Simulation summary

As measured, CuCl (F-43m) has a bulk modulus of 38.1 GPa (powder, high-pressure neutron diffraction). We ran r2SCAN on cuprous chloride [F-43m] (at the lattice parameters of CuBr) and found that its bulk modulus B_0 is 25 GPa.
When AgAsSe [P2_1/m] is calculated with SevenNet-0 (machine-learned potential) (remark: doubtful: it relaxed to a cell whose proportions differ from the given one's by over 8%), the bulk modulus B_0 is 46 GPa.
We ran SevenNet-0 (machine-learned potential) on TiTaMn4 [F-43m] and found that its bulk modulus B_0 is 199 GPa.
When Sn2S2SeTe [P21/m] is calculated with PET-OMat-S (machine-learned potential) (remark: doubtful: it relaxed to a cell whose proportions differ from the given one's by over 8%), the bulk modulus B_0 is 12 GPa.
When MgZnTe2O8 [P2] is calculated with PBEsol, the bulk modulus B_0 is 139 GPa.
We ran r2SCAN on Ti2MnRh2PdGa2 [P-4m2] and found that its bulk modulus B_0 is 204 GPa.
We ran PBEsol on RbOsF6 [R-3m] and found that its bulk modulus B_0 is 17 GPa.
When Y4PdCu2Zn [R-3m] is calculated with r2SCAN, the bulk modulus B_0 is 77 GPa.
When TaNiSi2 [Cmcm] is calculated with r2SCAN, the bulk modulus B_0 is 178 GPa.
We ran SevenNet-0 (machine-learned potential) on La4Au3Li [Pmm2] and found that its bulk modulus B_0 is 52 GPa.
We ran SevenNet-l3i5 (machine-learned potential) on La4PdAg3 [Pmm2] and found that its bulk modulus B_0 is 50 GPa.
We ran r2SCAN on Sc4AlSeS2 [P2/m] and found that its bulk modulus B_0 is 84 GPa.
When ζ-Ti4N3 is calculated with GFN1-xTB (tight binding), the bulk modulus B_0 is 218 GPa.
We ran PBEsol on BaCdO2 [P4/mmm] and found that its bulk modulus B_0 is 93 GPa.
When W4S7Te [P3m1] is calculated with rVV10, the bulk modulus B_0 is 58 GPa.
When MgZn3TeSe3 [Cm] is calculated with PET-OMAD-S (machine-learned potential), the bulk modulus B_0 is 53 GPa.
When Sr2Au6Pb [Fm-3m] is calculated with PET-MAD-S 1.6 (machine-learned potential), the bulk modulus B_0 is 61 GPa.
We ran SevenNet-0 (machine-learned potential) on Ni5InAs [P4/mmm] and found that its bulk modulus B_0 is 160 GPa.
We ran PBEsol on TaNb [Pmm2] and found that its bulk modulus B_0 is 195 GPa.
When Sr5PbSe6 [P-31m] is calculated with GAM, the bulk modulus B_0 is 37 GPa.
When Ag2Li2TiS4 [I-42m] is calculated with PET-OMat-S (machine-learned potential), the bulk modulus B_0 is 39 GPa.
We ran SG4 on Cs2CeBr6 [P-3m1] (at the lattice parameters of Cs2CeCl6) and found that its bulk modulus B_0 is 21 GPa.
We ran PBEsol on NbAg2 [Immm] and found that its bulk modulus B_0 is 158 GPa.
In the lab, AgInSe2 (I-42d) shows a bulk modulus of 42 GPa (chalcopyrite). We ran LDA on chalcopyrite AgInSe2 [I-42d] and found that its bulk modulus B_0 is 59 GPa.
We ran SevenNet-0 (machine-learned potential) on NiNb2O6 [Cmmm] (remark: not the ground state) and found that its bulk modulus B_0 is 168 GPa.
When BeCdSiO4 [I-4] is calculated with PBEsol, the bulk modulus B_0 is 115 GPa.
When V3Cu [Cmmm] is calculated with PBEsol, the bulk modulus B_0 is 189 GPa.
When LaLu5Ru4Ni2 [I4/mmm] is calculated with PET-OMat-S (machine-learned potential), the bulk modulus B_0 is 106 GPa.
When ZrPt2 [Immm] is calculated with PBEsol, the bulk modulus B_0 is 206 GPa.
When Ti2SiGeO8 [I-4m2] is calculated with MACE-MPA-0+D3(BJ) (machine-learned potential), the bulk modulus B_0 is 214 GPa.
We ran MACE-MPA-0 (machine-learned potential) on Ta7Pt6 [R-3m] and found that its bulk modulus B_0 is 233 GPa.
When Ag2Sn [Cmcm] (on the lattice of Ag2Al) is calculated with r2SCAN, the bulk modulus B_0 is 196 GPa.